Dy3Mn3Ga2Si (P-62m): calculated and measured properties

Volume
- lab: 19.87 Å³/atom (diffraction)
- calculated, DFT (r2SCAN): 19.93 Å³/atom